{"compound": "SrSnSe₂", "space_group": "P4/mmm, tetragonal", "method": "r²SCAN+rVV10", "volume [A^3/atom]": 28.7}
{"compound": "Ra₂PtH₆", "space_group": "Cmce, orthorhombic", "method": "r2SCAN", "volume [A^3/atom]": 15.8}
{"compound": "TlPuBr₄", "space_group": "C2/m, monoclinic", "method": "r²SCAN+rVV10", "volume [A^3/atom]": 35.8}
{"compound": "KCeVS₄", "space_group": "P2₁/m, monoclinic", "method": "r²SCAN+rVV10", "volume [A^3/atom]": 25.2}
{"compound": "Y₅Cu₂Te₂", "space_group": "Cmce, orthorhombic", "method": "r²SCAN+rVV10", "volume [A^3/atom]": 25.7}
{"compound": "Pd4Ga3", "space_group": "R-3", "method": "r2SCAN", "volume [A^3/atom]": 14.9}
{"compound": "NdAgSn", "space_group": "P6₃mc, hexagonal", "method": "r2SCAN", "volume [A^3/atom]": 25.4}
{"compound": "TlIn₂TiI₆", "space_group": "P1, triclinic", "method": "r²SCAN+U+rVV10", "volume [A^3/atom]": 41.2}
{"compound": "AcNiH₄", "space_group": "P2₁/m, monoclinic", "method": "r2SCAN", "volume [A^3/atom]": 10.8}
{"compound": "YAgTe2", "space_group": "C2", "method": "r²SCAN+rVV10", "volume [A^3/atom]": 29.0}
{"compound": "Rb₃DyTm₂Te₆", "space_group": "C2/m, monoclinic", "method": "r²SCAN+rVV10", "volume [A^3/atom]": 36.0}
{"compound": "La₂TiPd₃Sb₄", "space_group": "P4̄m2, tetragonal", "method": "r2SCAN", "volume [A^3/atom]": 23.4}
{"compound": "Ca3Th2HfP6", "space_group": "C2/m", "method": "r2SCAN", "volume [A^3/atom]": 24.2}
{"compound": "InNb₆S₈", "space_group": "P3̄, trigonal", "method": "r2SCAN", "volume [A^3/atom]": 18.3}
{"compound": "VMoTe₄", "space_group": "P6̄m2, hexagonal", "method": "r²SCAN+rVV10", "volume [A^3/atom]": 25.9}
{"compound": "Y4NiGa", "space_group": "P21/m", "method": "r2SCAN", "volume [A^3/atom]": 26.2}
{"compound": "Ir₂PtB₂", "space_group": "I4/mmm, tetragonal", "method": "r2SCAN", "volume [A^3/atom]": 11.6}
{"compound": "AgV(SO₄)₂", "space_group": "C2/m, monoclinic", "method": "r²SCAN+U", "volume [A^3/atom]": 12.8}
{"compound": "Tl₂SrFe₃F₁₂", "space_group": "C2/m, monoclinic", "method": "r²SCAN+U", "volume [A^3/atom]": 15.5}
{"compound": "Mo₆PtGa", "space_group": "Pm3̄, cubic", "method": "r2SCAN", "volume [A^3/atom]": 15.3}
{"compound": "Ba₃Ni₃Ga₈", "space_group": "Immm, orthorhombic", "method": "r2SCAN", "volume [A^3/atom]": 21.3}
{"compound": "Fr₂SeBr₄", "space_group": "I4/mmm, tetragonal", "method": "r²SCAN+rVV10", "volume [A^3/atom]": 43.2}
{"compound": "BiCrO₄", "space_group": "P2₁/c, monoclinic", "method": "r²SCAN+U+rVV10", "volume [A^3/atom]": 13.5}
{"compound": "HfV2", "space_group": "I4122", "method": "r2SCAN", "volume [A^3/atom]": 16.8, "expt.": "HfV2 (Fd-3m): volume = 16.54 Å³/atom (diffraction)"}